Simulation summary

Compound; Symmetry; System; Theory; Remark; Result; experimental value
NiSi4Ti; R-3m; neutral Si monovacancy (V_Si) (7-fold site), 24-atom cell; PBEsol; -; "mean outward shift of the defect site's first shell of neighbours -0.011 Å; largest shift of a host atom 0.089 Å"; -
P2Te3; Pnma; (010) slab, 3.8 Å film; PBEsol; -; electron affinity 3.85 eV; -
Bi3SbTe6; Cm; sheet, 1 layer; HSE06@PBE; -; ionization potential 5.46 eV; -
Zn2InGaAl2O8; C2/m; -; SevenNet-l3i5 (machine-learned potential); -; formation energy -2.10 eV per atom; -
FeIP; Pmn21; neutral Fe on the P site (Fe_P), 24-atom cell, from the pure elements; LDA; doubtful: it includes the strain energy of another functional's geometry; formation energy 2.82 eV; -
LaAu; Cmcm; K substituting for La, 1 in 12; vdW-DF-C09; -; density of states within about 0.4 eV of the Fermi level 0.830 states/eV per atom; -
CoPd; R-3m; (10-10) surface, 6.1 Å film; PBE; -; net magnetic moment 1.11 μB per atom; -
antifluorite dilithium sulfide; Fm-3m; -; PBEsol; -; "calculated widest gap near the Fermi level 3.204 eV; calculated gap between filled and empty levels 3.204 eV"; -
In2GaAlN4; P3m1; (11-20) surface, 5.1 Å film; PBE; -; "mean distance to the nearest neighbour 1.936 Å; distance between the film's outermost nuclei 3.664 Å; shortest distance between two atoms 1.812 Å"; -
ordered Zr0.5Ti0.5Si; P21/m; under +1% of biaxial strain in the (100) plane (on the ordered crystal's own axes); PBEsol; -; density of states within about 0.4 eV of the Fermi level 0.400 states/eV per atom; -
strontium hafnium oxide (SrHfO3); Pnma; (001) slab, 5.7 Å film; PBEsol; -; surface energy 1.23 J/m²; -
body-centered cubic gold; -; (110) slab, 7.0 Å film; MACE-MPA-0 (machine-learned potential); -; surface energy 0.74 J/m²; Au (fcc, Fm-3m): mean surface energy = 1.4 J/m²
alpha-Si3N4; P31c; O substituting for N (site 2 of 4), 1 in 16; PBE; -; "lattice constant a 7.905 Å; lattice constant c 5.660 Å; mean distance from the doped site to its 3 nearest neighbours 1.840 Å; change in volume per atom 1.506 %"; -
galena (lead monosulfide); Fm-3m; (001) slab, 17.7 Å film; HSE06; -; calculated band gap 1.46 eV; bulk PbS (Fm-3m): band gap = 0.41 eV (powder, diffuse reflectance)
rutile vanadium(IV) oxide; P42/mnm; (100) slab, 11.3 Å film; PBEsol; -; density of states within about 0.2 eV of the Fermi level 0.439 states/eV per atom; -
BiSb3Te6; Pm; 2D sheet, 2 layers; PET-MAD-S 1.6+D3(BJ) (machine-learned potential); -; cleavage energy 0.36 J/m²; -